Computed values

AgGaGeO4 in I-4, constrained to the AgAlGeO4 lattice; HSE06; computed minimum vertical band gap 3.288 eV
ordered Sc0.25Al0.75N in Amm2, pressurized to 4 GPa; DD-PBE0; computed minimum vertical band gap 4.646 eV
PbHfO3 in R3m, pressurized to 15 GPa; LDA; computed minimum vertical band gap 2.760 eV; vs experimental value: PbHfO3 (perovskite, Pbam) at ambient pressure: band gap 3.4 eV (optical measurement)
Ga2Al2P3Sb in R3m, shear strain of +6.75% between the [0001] and [1-100] directions; GW (G₀W₀@HSE06); computed minimum vertical band gap 1.292 eV
Sr2HfS4 in Pbam; DD-RSH-CAM; computed minimum vertical band gap 2.924 eV
La2S2Te in Immm; DD-r2SCANH; computed minimum vertical band gap 3.565 eV
Na4RaP2 in R-3m; N12-SX; computed minimum vertical band gap 1.425 eV; orientationally averaged effective hole mass (harmonic average) 0.770 m0
ScGa2AlN4 in Cmmm, (010) in-plane biaxial strain of +3%, no out-of-plane cell relaxation; HSE06; computed minimum vertical band gap 1.383 eV; strain energy per atom 25.75 meV atom⁻¹; mean in-plane stress σ∥ (positive = tensile) 13.31 GPa